Q: What does hybrid DFT (HSE06) give for β-copper(I) chloride?
A: The calculated energy band gap is 2.38 eV.
Experimentally, CuCl (F-43m) has a band gap of 3.39 eV (2 K).